Computed values

TiCu₂Co₂ (I4/mmm); r2SCAN; net magnetization 0.7 μB/atom
L12 MnNi₃ (Pm3̄m), uniaxial strain ε = -2% along [001]; r2SCAN+rVV10; net magnetization 1.4 μB/atom [experimental value: unstrained MnNi3 (Cu3Au type (L1_2), Pm-3m): saturation moment per atom 1.02 μB]
V₂AgPd₅ (I4/mmm), with the lattice vectors of V₂NiPd₅; LDA; net magnetization 0.4 μB/atom
Co₅As (Cmmm); HSE06 (remark: doubtful: the cell isn't fully relaxed); net magnetization 1.6 μB/atom
cubic perovskite CaFeO₃; rSCAN; net magnetization 0.7 μB/atom
TiAs (P6̄m2); LDA; net magnetization 0.3 μB/atom
TiV₂MoO₆ (R3), (112̄0)-plane biaxial strain: +2.4%; MS-B86bl (remark: doubtful); net magnetization 0.2 μB/atom
Cu2Sb-type MnAlGe, uniaxial strain ε = -1% along [001]; vdW-DF-cx; net magnetization 0.7 μB/atom [experimental value: unstrained MnAlGe (Cu2Sb type, P4/nmm): saturation moment per atom 0.567 μB]
GdAgTe₂ (P4̄2₁m); HSE06; net magnetization 0.0 μB/atom
MnCo₂AuN (P4/mmm); PBEsol+SOC; net magnetization 1.2 μB/atom
Sc₄Zr₃TiIn₄ (C2/m); HISS; net magnetization 0.6 μB/atom
Nb₂MoIn₉ (Fmmm); WC; net magnetization 0.0 μB/atom
NiCN₂ (P6̄m2); LDA; net magnetization 0.0 μB/atom
LiSmS₂ (R3̄m); PBEsol+U+SOC; net magnetization 1.2 μB/atom
AlCoRhNi (Pmmm); AM05+SOC; net magnetization 0.5 μB/atom
Rh2Co3Ni (C2/m), -1% uniaxial strain along [001]; PBEsol; net magnetization 1.1 μB/atom
MnCo2Al (Fm-3m); HSE12s; net magnetization 2.0 μB/atom [experimental value: saturation moment per atom 0.99 μB (polycrystal, 5 K, SQUID magnetometry)]
Gd2YAg2Al (I4mm); r2SCAN; net magnetization 2.5 μB/atom
CoPt₃ (C2/m), (001)-plane biaxial strain: +1.2%; PBEsol; net magnetization 0.7 μB/atom [experimental value: unstrained Co0.25Pt0.75 (Pm-3m): saturation moment per atom 0.61 μB]
Fe₂Ni₂Tl (R3̄m); optB86b-vdW; net magnetization 1.2 μB/atom
BaMoAsO₆ (P312); MGGAC; net magnetization 0.1 μB/atom
NaRuPb₂O₆ (R3); PBEsol+SOC; net magnetization 0.1 μB/atom
Ti₃In₂ (R3̄m); PBEsol+SOC; net magnetization 0.3 μB/atom
Co₂NiAl (P4/mmm); r2SCAN+rVV10; net magnetization 0.8 μB/atom